Computed values

1. marcasite-type OsSb2: vdW-DF2 enthalpy of formation 0.15 eV/atom; vs experiment: formation enthalpy = -22.2 kJ/mol (powder, high-temperature direct synthesis calorimetry)
2. GdPdBi in F-43m: B3LYP C33 117 GPa, C44 36.7 GPa, C66 36.7 GPa
3. szomolnokite (FeSO4·H2O) in C2/c: r2SCAN+U, Reuss's bound, as under hydrostatic pressure bulk modulus B 47 GPa; vs experiment: bulk modulus = 45 GPa (high-pressure diffraction)
4. TiBr2 in P-3m1, trigonal: HSE06+D3 mean atomic volume 25.3 Å3/atom
5. B2 CoAl in Pm-3m, cubic: LAK bulk modulus B 133 GPa; vs experiment: bulk modulus = 162 GPa (CsCl type)
6. orthorhombic CrB: SCAN a 2.902 Å, unit cell dimension b 7.807 Å, lattice parameter c 2.907 Å; vs experiment: a = 2.978, b = 7.87, c = 2.935 Å (on the paper's own axes)
7. Sr2(VO)3(SeO3)5 in Pnma: r2SCAN meta-GGA spin contribution to the V magnetic moment 0.70 Bohr magnetons
8. double perovskite La2MgTiO6: r2SCAN+rVV10 enthalpy of formation -3.63 eV/atom